Simulation summary

Calculations on KIn4 (space group I4/mmm) with r2SCAN+rVV10 yield a volume of 29 Å³ per atom. Calculations on rhombohedral HfHgSe₂ (space group R3̄m, no. 166) with r2SCAN+rVV10 yield a volume of 27 Å³ per atom. Calculations on rhombohedral Ru₉Ca₅Si₄ (space group R3̄m, no. 166) with r2SCAN meta-GGA yield a volume of 17 Å³ per atom. Calculations on trigonal dibarium nitride (space group P3̄m1, no. 164) with r2SCAN+rVV10 yield a volume of 35 Å³ per atom. In experiments on Ba2N (R-3m), the volume is 35.03 Å³/atom (293 K, diffraction). With r2SCAN meta-GGA, we obtain for hexagonal Be₂Hf (space group P6/mmm, no. 191) a volume of 13 Å³ per atom. With r2SCAN meta-GGA, we obtain for hexagonal lithium borohydride (space group P6₃mc, no. 186) a volume of 8 Å³ per atom. With r2SCAN+rVV10, we obtain for cubic EuCaCs₂Cl₆ (space group Fm3̄m, no. 225) a volume of 33 Å³ per atom. Calculations on orthorhombic stannous fluoride with r2SCAN+rVV10 yield a volume of 17 Å³ per atom. In the lab, it shows a volume of 18.11 Å³/atom (diffraction). With r2SCAN meta-GGA, we obtain for trigonal TaRhBa₂Se₆ (space group P3̄m1, no. 164) a volume of 26 Å³ per atom. With r2SCAN meta-GGA, we obtain for tetragonal Co₂La₃N₃ (space group I4/mmm, no. 139) a volume of 17 Å³ per atom. With DFT (PBE), we obtain for rhombohedral Co₂La (space group R3̄m, no. 166) a volume of 16 Å³ per atom. With DFT (PBE), we obtain for Ho3ScO6 (space group R-3) a volume of 14 Å³ per atom. Calculations on tetragonal In₈PdLa₂ (space group P4/mmm, no. 123) with r2SCAN meta-GGA yield a volume of 26 Å³ per atom. Calculations on rhombohedral Ge₄TeSe₃ (space group R3̄m, no. 166) with r2SCAN+rVV10 yield a volume of 25 Å³ per atom. With HSE06 hybrid DFT, we obtain for tetragonal BiLu₂O (space group P4/nmm, no. 129) a volume of 21 Å³ per atom. With r2SCAN meta-GGA, we obtain for cubic PbCo₆Y₁₂ (space group Im3̄, no. 204) a volume of 24 Å³ per atom.